Calculated properties

cubic CsPbBr3 (Pm-3m), -3% uniaxial strain along [110] | DFT-PBEsol | calculated energy gap 1.3 eV
MoSnSe4 (#74) | DFT (r2SCAN) | enthalpy of formation -0.4 eV per atom
MoSSe (#187), under biaxial strain of +1.2% in the (0001) plane | GFN1-xTB (tight binding) (remark: doubtful: it relaxed to a cell whose proportions differ from the given one's by over 8%) | electron effective mass 0.80 m0
Fe3Pt2Ni5 (#12), (001) in-plane biaxial strain of +4.5%, no out-of-plane cell relaxation | DFT (LDA) | density of states within about 0.2 eV of the Fermi energy 1.274 states/eV per atom | spin polarization near the Fermi level -70.06 % | maximum atom-resolved spin moment 2.966 μB
NbWSe3S, 2D slab | DFT-PBEsol | unit cell dimension a 6.637 Å | unit-cell edge length b 11.53 Å | mean nearest-neighbour (NN) spacing 2.481 Å | geometric thickness (center to center of the outermost atoms) 3.394 Å
SrAuSi3 (#107) | DFT (r2SCAN) | frequency of the lowest Γ-point optical mode (negative values denote imaginary frequencies) 104.8 cm-1
V2NbMoO8 (#65), under biaxial strain of +1% in the (100) plane | PET-OMat-S (machine-learned potential) (remark: doubtful: it relaxed to a cell whose proportions differ from the given one's by over 8%) | strain-induced change in total energy -5.847 meV atom⁻¹ | mean in-plane normal stress in the tension-positive convention 4.519 GPa
MnCoNi6 (#123), under biaxial strain of +0.8% in the (001) plane | DFT-PBEsol | calculated energy gap 0.0 eV
wurtzite InP (#186) | hybrid DFT (HSE06) | calculated energy gap 1.3 eV [measured: InP (P63mc): band gap 1.42 eV (nanostructure, 300 K, photoluminescence)]
Ga5P2As2Sb (Cm), +1% biaxial strain in the (001) plane | GFN1-xTB (tight binding) | mean atomic volume 24 Å3/atom
Cs2AuInCl6 (#31), pressurized to 4 GPa | DFT-PBE | calculated energy gap 1.1 eV
CoFe (#65) | DFT-PBEsol | theoretical density 8.746 g/cc | mean nearest-neighbour (NN) spacing 2.409 Å | unit cell dimension a 2.777 Å | unit-cell edge length b 3.985 Å | cell length c 3.938 Å | shortest interatomic distance involving Co 2.409 Å [measured: CoFe (wairauite, Pm-3m): density 8.2 g/cm³]